Computed values

TaMoN2 in P63/mmc | GGA-PBE | C$_{33}$: 773.9 GPa | C$_{44}$: 255.7 GPa | ν (Hill average): 0.214 | polycrystalline longitudinal sound velocity: 7.404 km s⁻¹ | shear sound speed (polycrystalline): 4.467 km s⁻¹ | elastic Debye temperature θ$_D$: 670.6 K
rhombohedral Cl$_4$LaRb in R-3m | GGA-PBE | C$_{33}$: 26.77 GPa | C$_{44}$: 11.48 GPa
Li4Ag2InBi in R3m | GGA-PBEsol | C$_{33}$: 101.3 GPa | C$_{44}$: 19.08 GPa
Al2CS in P3m1 | GGA-PBE | C$_{33}$: 140.5 GPa | C$_{44}$: 39.16 GPa | ν (Hill average): 0.226 | polycrystalline longitudinal sound velocity: 7.970 km s⁻¹ | shear sound speed (polycrystalline): 4.740 km s⁻¹ | elastic Debye temperature θ$_D$: 623.0 K
Al2PbGeI2 in P3m1 | PBE+D3 | C$_{33}$: 35.66 GPa | C$_{44}$: 8.05 GPa
MoGeSi in I4mm | GGA-PBEsol | C$_{33}$: 432.8 GPa | C$_{44}$: 181.8 GPa
trigonal GeSbScSe$_5$Sn in P3m1 | rVV10 | C$_{33}$: 66.71 GPa | C$_{44}$: 25.05 GPa | highest Γ-point phonon frequency of the simulation cell: 240.8 cm⁻¹ | mixing enthalpy with respect to P3m1 ScGe$_2$SbSe$_5$ and P3m1 ScSn$_2$SbSe$_5$: 2.876 meV atom⁻¹ | ν (Hill average): 0.268
hexagonal AgIO$_3$ in P6$_3$ | GGA-PBE | C$_{33}$: 28.48 GPa | C$_{44}$: 0.33 GPa | highest Γ-point phonon frequency of the simulation cell: 715.5 cm⁻¹ | ν (Hill average): 0.463
Cs2HI in P4/mbm | GGA-PBE | C$_{33}$: 24.36 GPa | C$_{44}$: 3.24 GPa | highest Γ-point phonon frequency of the simulation cell: 581.1 cm⁻¹
trigonal GaIn$_2$SeTe$_2$ in P3m1 | GGA-PBEsol | C$_{33}$: 67.35 GPa | C$_{44}$: 21.68 GPa
trigonal HfN$_3$Zr$_2$ in P-3m1 | GGA-PBE | C$_{33}$: 414.5 GPa | C$_{44}$: 189.3 GPa | ν (Hill average): 0.246
tetragonal AlCuTi$_2$ in P4/mmm | GGA-PBEsol | C$_{33}$: 173.1 GPa | C$_{44}$: 101.5 GPa | ν (Hill average): 0.308
trigonal CN$_2$Ti$_3$ in P-3m1 | GGA-PBE | C$_{33}$: 503.6 GPa | C$_{44}$: 200.0 GPa | ν (Hill average): 0.209 | polycrystalline longitudinal sound velocity: 10.03 km s⁻¹ | shear sound speed (polycrystalline): 6.082 km s⁻¹ | elastic Debye temperature θ$_D$: 935.5 K
trigonal CdMg$_3$Se$_6$Zn$_2$ in P3m1 | LDA | C$_{33}$: 97.38 GPa | C$_{44}$: 14.57 GPa | highest Γ-point phonon frequency of the simulation cell: 327.9 cm⁻¹ | mixing enthalpy with respect to P3m1 CdZn$_5$Se$_6$ and P3m1 CdMg$_5$Se$_6$: 15.35 meV atom⁻¹
rhombohedral Ge$_4$SeTe$_3$ in R3m | r²SCAN | C$_{33}$: 30.63 GPa | C$_{44}$: 29.41 GPa | highest Γ-point phonon frequency of the simulation cell: 179.1 cm⁻¹ | mixing enthalpy with respect to R3m GeTe and R3m GeSe: 10.29 meV atom⁻¹ | ν (Hill average): 0.218 | polycrystalline longitudinal sound velocity: 3.328 km s⁻¹
tetragonal Ba$_2$FeO$_6$Ta in P4/mmm | GGA-PBE | C$_{33}$: 162.3 GPa | C$_{44}$: 87.86 GPa | ν (Hill average): 0.242
trigonal Al$_3$BIn$_5$N$_{12}$Sc$_3$ in P31m | GGA-PBEsol | C$_{33}$: 258.3 GPa | C$_{44}$: 49.20 GPa | highest Γ-point phonon frequency of the simulation cell: 770.6 cm⁻¹ | ν (Hill average): 0.328 | polycrystalline longitudinal sound velocity: 6.832 km s⁻¹ | shear sound speed (polycrystalline): 3.457 km s⁻¹
trigonal Cd$_3$HgSTe$_3$ in P3m1 | GGA-PBEsol | C$_{33}$: 73.25 GPa | C$_{44}$: 11.60 GPa | ν (Hill average): 0.361
tetragonal B$_2$C$_2$Y in P4/mbm | r²SCAN | C$_{33}$: 229.9 GPa | C$_{44}$: 91.26 GPa | ν (Hill average): 0.214 | polycrystalline longitudinal sound velocity: 9.026 km s⁻¹ | shear sound speed (polycrystalline): 5.442 km s⁻¹ | elastic Debye temperature θ$_D$: 825.7 K; vs measured: Debye temperature 680 K (polycrystal, calorimetric, T^3 term of the heat capacity)
hexagonal MoS$_4$Zr in P-6m2 | GFN1-xTB (tight binding) (remark: doubtful: it relaxed to a cell whose proportions differ from the given one's by over 8%) | C$_{33}$: 75.89 GPa | C$_{44}$: 7.28 GPa
WMoC in I-4m2 | GGA-PBE | C$_{33}$: 483.6 GPa | C$_{44}$: 152.6 GPa | ν (Hill average): 0.248 | polycrystalline longitudinal sound velocity: 6.415 km s⁻¹ | shear sound speed (polycrystalline): 3.712 km s⁻¹ | elastic Debye temperature θ$_D$: 529.2 K
trigonal Al$_3$GaN$_3$P in P3m1 | GGA-PBE | C$_{33}$: 283.5 GPa | C$_{44}$: 63.95 GPa | ν (Hill average): 0.282 | empirical Vickers hardness estimate: 10.84 GPa | polycrystalline longitudinal sound velocity: 8.154 km s⁻¹ | shear sound speed (polycrystalline): 4.494 km s⁻¹
tetragonal AlIrRuTi in P4mm | r²SCAN | C$_{33}$: 446.7 GPa | C$_{44}$: 124.3 GPa | ν (Hill average): 0.287 | polycrystalline longitudinal sound velocity: 6.032 km s⁻¹ | shear sound speed (polycrystalline): 3.299 km s⁻¹ | elastic Debye temperature θ$_D$: 454.7 K
trigonal C$_3$Nb$_2$Ta in P-3m1 | GGA-PBEsol | C$_{33}$: 566.7 GPa | C$_{44}$: 264.5 GPa | ν (Hill average): 0.221 | polycrystalline longitudinal sound velocity: 7.849 km s⁻¹ | shear sound speed (polycrystalline): 4.699 km s⁻¹ | elastic Debye temperature θ$_D$: 696.2 K
tetragonal CsO$_8$Rb$_2$Ta in I-42m | r²SCAN | C$_{33}$: 48.20 GPa | C$_{44}$: 7.86 GPa | highest Γ-point phonon frequency of the simulation cell: 900.1 cm⁻¹ | mixing enthalpy with respect to I-42m Rb$_3$TaO$_8$ and I-42m Cs$_3$TaO$_8$: 3.016 meV atom⁻¹ | ν (Hill average): 0.312 | polycrystalline longitudinal sound velocity: 3.295 km s⁻¹
Si5GeSn4 in R3m | GGA-PBE | C$_{33}$: 122.2 GPa | C$_{44}$: 34.66 GPa | ν (Hill average): 0.221 | empirical Vickers hardness estimate: 5.827 GPa
tetragonal Cd$_2$MgSe$_4$Zn in I-4 | GGA-PBEsol | C$_{33}$: 67.77 GPa | C$_{44}$: 24.97 GPa | highest Γ-point phonon frequency of the simulation cell: 286.2 cm⁻¹ | ν (Hill average): 0.351 | polycrystalline longitudinal sound velocity: 3.921 km s⁻¹ | shear sound speed (polycrystalline): 1.879 km s⁻¹
GaAlS3 in R3c | r2SCAN+D4 | C$_{33}$: 186.7 GPa | C$_{44}$: 38.09 GPa | ν (Hill average): 0.302 | polycrystalline longitudinal sound velocity: 6.790 km s⁻¹ | shear sound speed (polycrystalline): 3.618 km s⁻¹ | elastic Debye temperature θ$_D$: 463.6 K
rhombohedral N$_4$NbTi$_2$Zr in R3m | GGA-PBEsol | C$_{33}$: 478.3 GPa | C$_{44}$: 218.3 GPa | ν (Hill average): 0.257 | polycrystalline longitudinal sound velocity: 8.778 km s⁻¹ | shear sound speed (polycrystalline): 5.021 km s⁻¹ | elastic Debye temperature θ$_D$: 765.4 K
Sc2BiAlO6 in R-3 | GGA-PBE | C$_{33}$: 209.5 GPa | C$_{44}$: 50.19 GPa | highest Γ-point phonon frequency of the simulation cell: 619.7 cm⁻¹ | ν (Hill average): 0.286 | polycrystalline longitudinal sound velocity: 6.483 km s⁻¹ | shear sound speed (polycrystalline): 3.551 km s⁻¹
trigonal GaInSe$_2$ in P-3m1 | LDA | C$_{33}$: 34.91 GPa | C$_{44}$: 7.87 GPa | ν (Hill average): 0.272
rhombohedral GaInSeTe in R3m | PBE+D3(BJ) | C$_{33}$: 36.42 GPa | C$_{44}$: 12.90 GPa